{"compound": "ZnTiO3", "space_group": "P-1", "observed": "ZnTiO3 (R-3): band gap = 3.1 eV", "method": "DFT-r2SCAN", "computed bandgap [eV]": 3.6}
{"compound": "monoclinic In2Ti5", "space_group": "No. 12", "method": "DFT-r2SCAN", "computed bandgap [eV]": 0.0}
{"compound": "orthorhombic In2O5Ra2", "space_group": "No. 46", "method": "DFT-HSE06", "computed bandgap [eV]": 1.9}
{"compound": "orthorhombic As2Ba2S5", "space_group": "No. 29", "observed": "band gap = 2.02 eV (powder, diffuse reflectance)", "method": "r²SCAN+rVV10", "computed bandgap [eV]": 1.5}